We ran r2SCAN+rVV10 on alpha-Cd3P2 (P42/nmc) and found that its atomic volume is 23.5 Å³/atom. As measured, Cd3P2 (Pn-3m) has a volume of 22.25 Å³/atom (diffraction). When cubic BaSnO3 (Pm-3m) is calculated with r2SCAN, at 300 K with vibrations, the atomic volume is 14.3 Å³/atom. Measurements on it find a volume of 13.87 Å³/atom (diffraction). We ran GGA-PBE on the calcium aluminum tantalum oxide Ca2AlTaO6 (#14) and found that its atomic volume is 11.3 Å³/atom. We ran HSE06+D3 on Pd3P2S8 (P-3m1) and found that its atomic volume is 21.8 Å³/atom. Experiment gives it a volume of 22.54 Å³/atom (diffraction). When intermetallic BaSn5 (#191) is calculated with SCAN, the atomic volume is 29.9 Å³/atom. We ran GGA-PBEsol on scheelite-type GeHfO4 and found that its atomic volume is 10.3 Å³/atom. Measurements on it find a volume of 10.34 Å³/atom (diffraction). When O11Pb2Se2V2 (#2) is calculated with LAK, the atomic volume is 14.6 Å³/atom. Measurements on O11Pb2Se2V2 (P-1) find a volume of 14.04 Å³/atom (293 K, diffraction). We ran PET-OMat (a learned potential that was trained on PBE), at its own relaxed structure and not DFT's on rocksalt CNb (#225) and found that its atomic volume is 11.4 Å³/atom. When CNb (Fm-3m) is measured, the volume is 11.16 Å³/atom (diffraction). When Ba2O15P5Rb (#7) is calculated with r2SCAN+D4, the atomic volume is 14.9 Å³/atom. Measurements on it find a volume of 14.94 Å³/atom (173 K, diffraction). We ran r²SCAN on double perovskite La2MgO6Ti and found that its atomic volume is 12.2 Å³/atom. Experiment gives La2MgO6Ti (P21/c) a volume of 12.10 Å³/atom (diffraction). When rocksalt CrN (#225) is calculated with LAK, the atomic volume is 9.2 Å³/atom. When it is measured, the volume is 8.92 Å³/atom (diffraction). When CdGeLi2S4 (#31) is calculated with r2SCAN+rVV10, the atomic volume is 21.0 Å³/atom. Experiment gives CdGeLi2S4 (Pmn21) a volume of 21.10 Å³/atom (296 K, diffraction). We ran SCAN on Laves phase CsBi2 (Fd-3m) and found that its atomic volume is 37.9 Å³/atom. We ran rev-vdW-DF2 on rock-salt SrS (Fm-3m) and found that its atomic volume is 27.1 Å³/atom. Measurements on it find a volume of 27.27 Å³/atom (diffraction). We ran r²SCAN on cubic I6Rb2Te and found that its atomic volume is 45.3 Å³/atom. When MoBr3 (Pmmn) is calculated with r2SCAN+D4, the atomic volume is 29.5 Å³/atom. In experiments on MoBr3 (Pmmn), the volume is 28.70 Å³/atom (298 K, diffraction).